DFT results

## TiAgF6 (space group P-1)
MACE-MPA-0 (machine-learned potential) results
volume per atom: 16.2 Å³/atom
measured: volume = 14.10 Å³/atom (diffraction)

## monoclinic TlSbCl₆ (space group C2/m)
DFT-PBEsol results
volume per atom: 31.3 Å³/atom

## monoclinic Rb₂AuCuSe₂ (space group C2/m)
rev-vdW-DF2 results
volume per atom: 34.5 Å³/atom

## rhombohedral LiLu₂NbO₆ (space group R3)
DFT-r2SCAN results
volume per atom: 12.6 Å³/atom

## tetragonal CuNi₂Co (space group P4/mmm)
EAM (force field) results
volume per atom: 11.2 Å³/atom

## tetragonal RuCuAl (space group P4/nmm)
MS-B86bl results
volume per atom: 12.8 Å³/atom

## AlB2-type CrB2 (space group P6/mmm), +0.75% biaxial strain in the (11-20) plane
SOGGA results
volume per atom: 7.4 Å³/atom
measured: unstrained CrB2 (P6/mmm): volume = 7.82 Å³/atom (diffraction)

## tetragonal Ti₃MoWAl (space group I4/mmm)
BEEF-vdW results
volume per atom: 16.2 Å³/atom